Computed values

Task: estimate the PET-OMAD-S (machine-learned potential) result for rhombohedral Pt3ZnMgSi [R3m, rhombohedral] (remark: without LO-TO splitting).
Answer: ω_max(Γ) 400 cm⁻¹

Q: What does HSE06+D3(BJ) give for triclinic C2H5NO2 [P1, triclinic] (pressurized to 4 GPa)?
A: The calculated bandgap is 6.83 eV.

Task: estimate the r2SCAN+rVV10 result for trigonal ordered TiS1.5Te0.5 [P3m1, trigonal] (pressurized to 2 GPa).
Answer: cell volume per atom 20.2 Å³/atom

Task: estimate the HSE06 hybrid DFT result for rhombohedral CuRuCa2O6 [R3, rhombohedral] (remark: doubtful).
Answer: largest atomic spin magnetic moment 1.419 μB

Task: estimate the DFT (PBEsol) result for V2CrIr2CuGa2 [P-4m2] (on the lattice of Ti2CrIr2CuGa2).
Answer: avg. NN distance rNN 2.564 Å and mean V-site bond distance (CN = 8) 2.612 Å

Q: What does rVV10 give for orthorhombic C4H6N2Se2Ge [Pmmn, orthorhombic] (remark: doubtful: it relaxed to a cell whose proportions differ from the given one's by over 8%)?
A: The incompressibility is 11 GPa.

Q: What does SevenNet-0 (machine-learned potential) give for orthorhombic B3AlNP3 [Amm2, orthorhombic]?
A: The heat of formation is -0.44 eV/atom.

Task: estimate the HSE06 hybrid DFT result for Pr2Zr2O5S2 [I4/mmm] (-3% biaxial strain in the (001) plane).
Answer: magnetization M 0.36 μB/atom

Task: estimate the r2SCAN meta-GGA result for rhombohedral ZrBaN2 [R-3m, rhombohedral] (+1.6% equibiaxial strain in (10-10)).
Answer: lattice constant a 3.409 Å, unit-cell edge length c 19.21 Å, density ρ 6.533 g/cc, avg. NN distance rNN 2.417 Å, shortest N nearest-neighbour distance 2.282 Å and longest N–neighbour distance in the first coordination sphere 2.318 Å

Task: estimate the GW (G₀W₀@r2SCAN) result for rhombohedral ordered Mg0.25Hg0.5Zn0.25Te [R3m, rhombohedral].
Answer: calculated bandgap 0.97 eV

Task: estimate the PET-MAD-S 1.6 (machine-learned potential) result for tetragonal IrTi8 [I4/mmm, tetragonal] (pressurized to 12 GPa).
Answer: cell volume per atom 15.1 Å³/atom

Q: What does MACE-MPA-0 (machine-learned potential) give for cubic Sc3S4 [I-43d, cubic] (remark: without LO-TO splitting)?
A: The ω_max(Γ) is 293 cm⁻¹.

Q: What does r2SCAN+D4 give for rhombohedral Te3As4 [R-3m, rhombohedral] (-1.2% equibiaxial strain in (0001)) (remark: doubtful: the average over energy may be far from the value at the Fermi level itself, and can even change the other way)?
A: The D(E) averaged from about 0.2 eV below to about 0.2 eV above EF is 0.135 states/eV per atom.

Task: estimate the MGGAC result for orthorhombic SnSSe [Ima2, orthorhombic].
Answer: me* 0.66 m₀

Task: estimate the HSE06+D3 result for Ga4Al4Se7S [P3m1] (at 4.5 GPa).
Answer: lattice constant a 3.641 Å, unit-cell edge length c 30.59 Å, density ρ 4.595 g/cc, avg. NN distance rNN 2.396 Å, shortest Se nearest-neighbour distance 2.397 Å and longest Se–neighbour distance in the first coordination sphere 2.416 Å

Q: What does DFT (PBEsol) give for orthorhombic V3B4 [Immm, orthorhombic] (+1.5% strain applied along the [001] axis)?
A: The D(E) averaged from about 0.2 eV below to about 0.2 eV above EF is 0.408 states/eV per atom, the strain-induced change in total energy is 3.622 meV/atom and the uniaxial stress (+ tensile, − compressive) is 9.061 GPa.

Task: estimate the HSE06 hybrid DFT result for BaZnC2O6 [R-3m].
Answer: calculated bandgap 5.15 eV

Task: estimate the HSEsol+SOC result for Nb3Mo3PbGe [R3] (+3% uniaxial strain along [0001], other dimensions held).
Answer: calculated bandgap 0.00 eV

Q: What does PBEsol+D3 give for tetragonal O [P4_2/mnm, tetragonal] (pressurized to 3 GPa)?
A: The calculated bandgap is 0.22 eV.

Q: What does r2SCAN meta-GGA give for H4Hg2N2BrCl [Pmm2] (+1.2% biaxial strain in the (001) plane) (remark: doubtful)?
A: The harmonic mean of the directional hole effective masses is 0.871 m₀.

Task: estimate the DFT (PBEsol) result for tetragonal ordered Si0.125Ge0.875 [P-4m2, tetragonal].
Answer: G_Hill 50.43 GPa, isotropic Young's modulus in the Voigt–Reuss–Hill (VRH) scheme 122.7 GPa, C11 146.5 GPa, C12 22.73 GPa and C13 47.22 GPa

Q: What does r2SCAN+rVV10 give for tetragonal CTe2 [P4_2/mnm, tetragonal] (pressurized to 3 GPa)?
A: The cell volume per atom is 28.4 Å³/atom.

Task: estimate the r2SCAN meta-GGA result for monoclinic SnCa2Te5 [Cm, monoclinic] (using the Ba2SnTe5 cell parameters).
Answer: D(E) averaged from about 0.2 eV below to about 0.2 eV above EF 0.076 states/eV per atom

Q: What does HSE06+D3 give for alpha-N [Pa-3]?
A: The density ρ is 1.091 g/cc, the avg. NN distance rNN is 1.102 Å, the shortest N nearest-neighbour distance is 1.102 Å and the longest N–neighbour distance in the first coordination sphere is 1.102 Å.
In experiments on N (Pa-3), the density is 1.026 g/cm³ (solid, solid, low temperature).

Task: estimate the HSE06 hybrid DFT result for orthorhombic Ir3Ru2NiBa3As6 [F222, orthorhombic] (+2.4% (100) biaxial strain, out-of-plane dimension fixed).
Answer: D(E) averaged from about 0.4 eV below to about 0.4 eV above EF 0.448 states/eV per atom, strain-induced change in total energy 13.46 meV/atom and half-trace of the in-plane stress tensor (compression negative) 3.863 GPa

Q: What does DFT (PBEsol) give for La2Ir3RhGe4 [P-4m2] (at 10 GPa)?
A: The cell volume per atom is 17.4 Å³/atom.

Task: estimate the r2SCAN meta-GGA result for 2H-TaLiS2 (remark: without LO-TO splitting).
Answer: ω_max(Γ) 470 cm⁻¹

Q: What does PET-MAD-S 1.6 (machine-learned potential) give for tetragonal LuLiH4 [I4_1/a, tetragonal]?
A: The lowest zone-centre optic mode frequency (negative when imaginary) is 117.9 cm⁻¹.

Task: estimate the MACE-MPA-0 (machine-learned potential) result for Ir7In [Fm-3m].
Answer: lowest zone-centre optic mode frequency (negative when imaginary) 62.97 cm⁻¹

Q: What does DFT (PBEsol) give for tetragonal Cu2BaO2 [I4_1/amd, tetragonal] (+1% strain applied along the [100] axis)?
A: The cell volume per atom is 16.1 Å³/atom.
When unstrained Cu2BaO2 (I41/amd) is measured, the volume is 16.48 Å³/atom (diffraction).

Task: estimate the SevenNet-0 (machine-learned potential) result for orthorhombic Sc2LaO4 [Cmcm, orthorhombic].
Answer: heat of formation -3.33 eV/atom

Q: What does DFT (PBEsol) give for alamosite (PbSiO3) (remark: without LO-TO splitting)?
A: The ω_max(Γ) is 1091 cm⁻¹.